optB86b-vdW run on (11-20) ScAlAs₂ surface in R-3m, #166, t_film = 3.8 Å (remark: doubtful: it includes the strain energy of another functional's geometry) finished: surface energy σ = 0.87 J/m2
r²SCAN+D3(BJ) run on WMoSe₄ in Pmma, #51, Cl at the Se position (Cl_{Se}) (next to 2 Mo and 1 W), substituted fraction x = 1/16 finished: calculated widest DOS gap near the Fermi level EF = 0.721 eV, calculated electronic gap between occupied and empty levels = 0.000 eV [measured: Mo0.5W0.5Se2 (monolayer, P63/mmc): optical gap = 1.65 eV (monolayer, 12 K, photoluminescence)]